Computed values

- L12 Fe3Pt [Pm-3m]: optB86b-vdW lattice constant a 3.707 Å [measured: a = 3.72 Å]
- rhombohedral sodium ytterbium sulfide (NaYbS2) [R-3m]: rev-vdW-DF2 lattice constant a 3.925 Å, lattice parameter c 19.687 Å [measured: a = 3.904 Å (tabulated as the in-plane octahedron edge)]
- orpiment (As2S3) [P21/c]: vdW-DF3-opt2 lattice constant a 4.112 Å, cell length b 9.485 Å, lattice parameter c 12.275 Å, lattice parameter β 109.14 degrees [measured: a = 4.22, b = 9.57, c = 11.46 Å (monoclinic layered orpiment, powder XRD, on the paper's own axes)]
- Sr(NO3)2 [Pa-3]: HSE06 lattice constant a 7.850 Å [measured: a = 7.781 Å (293 K, diffraction)]